{"compound": "GaAl3O6", "space_group": "R3", "system": "Pb substituting for Al (site 2 of 3), 1 in 12", "method": "DFT-PBEsol", "computed largest spacing between adjacent energy levels near the Fermi level [eV]": 2.108, "computed energy of the lowest unoccupied state relative to the highest occupied state [eV]": 0.033, "observed": "GaAl3O6 (alloy, R-3c): band gap 7.88 eV (film, XPS energy-loss onset)"}
{"compound": "Pb4HfZrTi2O12", "space_group": "Imm2", "method": "MACE-MPA-0 (machine-learned potential)", "atomic volume [Å^3/atom]": 14.5}
{"compound": "ZrTiSi2", "space_group": "Pmc21", "system": "(010)-oriented surface, 15.4 Å film", "method": "DFT-PBEsol", "DOS within ~0.2 eV of EF [states/eV per atom]": 0.630}
{"compound": "Al2B3P5", "space_group": "Cm", "method": "DFT-PBEsol", "formation energy from the elements [eV atom⁻¹]": -0.28}
{"compound": "Ru2ZnGe", "space_group": "P4/mmm", "system": "(110)-oriented surface, 8.4 Å film", "method": "vdW-DF-cx", "remark": "doubtful: it includes the strain energy of another functional's geometry", "surface energy σ [J m-2]": 2.04}
{"compound": "TaSi2C3", "space_group": "P3m1", "system": "neutral Ta-on-Si antisite (site 4 of 4), 48-atom cell, from the pure elements", "method": "PET-MAD-S 1.6 (machine-learned potential)", "energy of formation [eV]": 0.57}
{"compound": "YSc2InN4", "space_group": "I-4m2", "system": "(100)-oriented surface, 11.5 Å film", "method": "DFT-PBEsol", "computed electronic band gap [eV]": 0.98}
{"compound": "ZrPtS2Se2", "space_group": "P3m1", "system": "Cl substituting for S (next to 3 Zr), 1 in 8", "method": "PET-MAD-S 1.6 (machine-learned potential)", "remark": "doubtful: it includes the strain energy of another functional's geometry", "energy of substitution [eV]": -0.36}
{"compound": "TiPtCuAl3", "space_group": "Amm2", "method": "DFT-PBE", "atomic volume [Å^3/atom]": 14.8}
{"compound": "Sb4SeTe5", "space_group": "Cm", "method": "DFT (r2SCAN)", "cell parameter a [Å]": 21.27, "unit-cell parameter b [Å]": 4.261, "lattice constant c [Å]": 7.380, "β (conventional cell) [°]": 96.85}
{"compound": "BiSbSe2Te", "space_group": "R3m", "system": "isolated sheet, 3 layers", "method": "PBE+D3(BJ)", "cleaving energy [J m-2]": 0.42}
{"compound": "AgCu2Al3", "space_group": "P2/m", "method": "DFT-PBEsol", "cell parameter a [Å]": 4.473, "unit-cell parameter b [Å]": 2.822, "lattice constant c [Å]": 6.757}
{"compound": "SnPbSTe", "space_group": "Cm", "system": "(010)-oriented surface, 6.6 Å film", "method": "DFT-PBE", "IP [eV]": 4.46}
{"compound": "SnSi5", "space_group": "Pm", "method": "DFT-PBEsol", "average distance from Sn to its 4 nearest neighbors [Å]": 2.541}
{"compound": "cubic Laves phase TiCo2", "system": "Ti_Co× defect, 24-atom cell", "method": "DFT-PBEsol", "mean outward displacement of first-shell atoms from the defect site [Å]": 0.019, "largest host-atom relaxation distance [Å]": 0.086}
{"compound": "CdHgZnTe3", "space_group": "Imm2", "system": "(010)-oriented surface, 9.2 Å film", "method": "DFT-PBE", "IP [eV]": 5.12}
{"compound": "TiMoN2", "space_group": "P-6m2", "system": "(11-20)-oriented surface, 3.5 Å film", "method": "DFT (r2SCAN)", "remark": "doubtful: it includes the strain energy of another functional's geometry", "surface energy σ [J m-2]": 1.46}
{"compound": "Ga6SeS5", "system": "sheet", "method": "DFT-PBEsol", "computed electronic band gap [eV]": 2.18}
{"compound": "indium (In)", "space_group": "I4/mmm", "system": "(001)-oriented surface, 11.4 Å film", "method": "DFT (r2SCAN)", "remark": "doubtful", "DOS within ~0.2 eV of EF [states/eV per atom]": 0.585}
{"compound": "4H-germanium", "system": "(0001)-oriented surface, 6.7 Å film, hydrogen-capped", "method": "DFT-PBE", "surface formation energy with respect to the bulk and H2 molecules [J m-2]": 0.270}
{"compound": "niobium arsenide (NbAs)", "space_group": "P-6m2", "system": "Ta_Nb defect, 1 in 18", "method": "PET-MAD-S 1.6 (machine-learned potential)", "energy of substitution [eV]": 0.33}
{"compound": "LaPd2Sb2", "space_group": "P4/nmm", "system": "Pb_Sb defect (4-fold site), 12.5% Pb", "method": "DFT (r2SCAN)", "DOS within ~0.4 eV of EF [states/eV per atom]": 0.432}
{"compound": "niobium tetratelluride (NbTe4)", "space_group": "P4/mcc", "method": "PET-OMat-S (machine-learned potential)", "atomic volume [Å^3/atom]": 30.0, "observed": "volume 28.88 Å³/atom (diffraction)"}
{"compound": "Rh3CuPd2", "space_group": "P-62m", "method": "DFT-PBE", "net spin moment [μB/atom]": 0.34}